Simulation summary

| formula | symmetry | system | method | remark | result | measured |
|---|---|---|---|---|---|---|
| Au1 Co1 Rh1 | #129 | - | MACE-MPA-0 (machine-learned potential) | - | mean atomic volume 14.7 Å³ per atom | - |
| MnCu4ZnAlGa | P4/mmm | on the lattice of MnCu4ZnInGa | PBEsol | - | mean nearest-neighbor separation 2.603 angstrom; Al-site bond length averaged over the 12 nearest neighbours 2.671 angstrom | - |
| Fe2 Mg2 O1 Te3 | #115 | spiral magnetic structure, 90° turn angle | PBEsol | - | mean nearest-neighbor separation 2.351 angstrom | - |
| C1 Hg1 N2 | #166 | - | r²SCAN | doubtful | orientationally averaged effective hole mass (harmonic average) 0.693 mₑ | - |
| CdBi2O4 | C2/m | - | LDA | - | calculated bandgap 1.54 eV | - |
| Te5 Tl2 | #15 | - | rVV10 | - | formation energy -0.03 eV per atom | - |
| Cl2 F6 Fe1 | #148 | - | r²SCAN+D3(BJ) | - | total magnetic moment per atom 0.22 μB/atom | - |
| HfPd2In | P4/mmm | -0.8% biaxial strain in the (001) plane | PBEsol | without LO-TO splitting | ω_max(Γ) 163 cm-1 | - |
| C4 Mo1 Nb1 Si2 | #156 | - | PBEsol | - | mean atomic volume 11.8 Å³ per atom | - |
| Al6 B1 Sb7 | #160 | - | PET-OMat-S (machine-learned potential) | - | mean atomic volume 28.6 Å³ per atom | - |
| Ag2HgGeSe4 | Pmn21 | - | r²SCAN | - | theoretical density 6.290 g/cc; mean nearest-neighbor separation 2.472 angstrom; a-axis lattice constant 8.243 angstrom; b-axis lattice constant 7.372 angstrom; c 6.993 angstrom; Ge-site bond length averaged over the 4 nearest neighbours 2.384 angstrom | - |
| Bi1 O2 | #15 | - | BEEF-vdW | - | calculated lowest direct bandgap 1.193 eV | optical gap 2.0 eV (at an unstated temperature) |